First-principles data

MgSiN2, (110) film, about 10 Å thick (on the ordered crystal's own axes)
functional: DFT-PBE
theoretical band gap: 2.66 eV

tetragonal Mg4CdO5 (I-4m2, tetragonal)
functional: DFT-r2SCAN
theoretical widest gap near the Fermi level: 2.350 eV
theoretical gap between filled and empty levels: 2.350 eV

cubic AlFe2V (Fm-3m, cubic), substitutional Zn on the Fe site, 1-in-16 replacement
functional: DFT-PBEsol
density of states within about 0.4 eV of the Fermi level: 0.376 states/eV per atom

rhombohedral In2CN (R-3m, rhombohedral), neutral C vacancy, 28-site supercell
functional: PW91
density of states within about 0.4 eV of the Fermi level: 0.322 states/eV per atom

rock-salt LaSb (Fm-3m), (001) surface, 12.9 Å film
functional: DFT-PBE
surface energy: 0.50 J/m²

orthorhombic Sn8LaSr (Amm2, orthorhombic)
functional: DFT-PBEsol
formation energy: -0.45 eV per atom

Li2HfN2 (P-3m1)
functional: PW91
volume: 10.2 Å³ per atom

hexagonal NiCo (P-6m2, hexagonal)
functional: DFT-r2SCAN
magnetic moment: 1.28 μB per atom
experiment: Co0.5Ni0.5 (alloy, fcc, Fm-3m): saturation moment per atom 1.173 μB (298 K)

cubic Ga4P3N (P-43m, cubic)
functional: DFT-PBE
lattice constant a: 5.268 Å

2H-SiGe
functional: DFT-PBEsol
volume: 21.2 Å³ per atom

orthorhombic ZnMgF4 (Cmmm, orthorhombic), (1 0 0) face, 12.9 Å slab
functional: DFT (LDA)
mean distance to the nearest neighbour: 1.939 Å
distance between the film's outermost nuclei: 12.35 Å
shortest distance between two atoms: 1.876 Å

orthorhombic ZrHf3N4 (Pmmm, orthorhombic)
functional: DFT-r2SCAN
lattice constant a: 3.199 Å
lattice constant b: 4.532 Å
lattice constant c: 6.418 Å

tetragonal TiGeO4 (I41/a, tetragonal), (0 0 1) face, 5.1 Å slab
functional: LDA+U
electron affinity: 4.81 eV

orthorhombic TaZrHf2O8 (Amm2, orthorhombic)
functional: DFT-PBEsol
remark: doubtful
density of states within about 0.4 eV of the Fermi level: 0.325 states/eV per atom

monoclinic Ga3In2As4Sb (Cm, monoclinic), (0 1 0) face, 8.4 Å slab
functional: revTPSS
ionization energy: 4.89 eV

monoclinic PtSnTe4 (C2/m, monoclinic), (1 0 0) face, 10.9 Å slab
functional: DFT-PBE
remark: doubtful: it includes the strain energy of another functional's geometry
surface energy: 0.02 J/m²

monoclinic gallium sesquioxide, (1 0 0) face, 17.9 Å slab
functional: DFT-PBE
remark: doubtful: it includes the strain energy of another functional's geometry
surface energy: 0.49 J/m²

monoclinic InAlSc2Y2N6 (Cm, monoclinic)
functional: DFT-r2SCAN
density: 5.561 g/cm³
mean distance to the nearest neighbour: 2.228 Å
lattice constant a: 16.91 Å
lattice constant b: 3.253 Å
lattice constant c: 5.679 Å
β of the conventional cell: 109.4 °

orthorhombic Ni3Pd2 (Immm, orthorhombic), (0 0 1) face, 6.8 Å slab
functional: DFT-PBE
density of states within about 0.2 eV of the Fermi level: 1.748 states/eV per atom
spin polarisation near the Fermi level: -78.00 %
largest spin moment on one atom: 0.864 μB

cubic SrTiO3 (Pm-3m)
functional: DFT-HSE06
theoretical band gap: 3.37 eV
experiment: band gap 3.3 eV (perovskite)

tetragonal Cd2SSe (P4/mmm, tetragonal)
functional: PET-MAD-S 1.6 (machine-learned potential)
formation energy: -0.69 eV per atom

Mn2SSe (P3m1), (11-20) surface, 8.0 Å film
functional: vdW-DF2
remark: not the ground state
magnetic moment: 2.47 μB per atom

rock-salt lithium chloride (Fm-3m, cubic), (0 0 1) face, 10.1 Å slab
functional: revTPSS
electron affinity: 0.91 eV

orthorhombic Al3In2P5 (Imm2, orthorhombic)
functional: DFT-PBEsol
formation energy: -0.42 eV per atom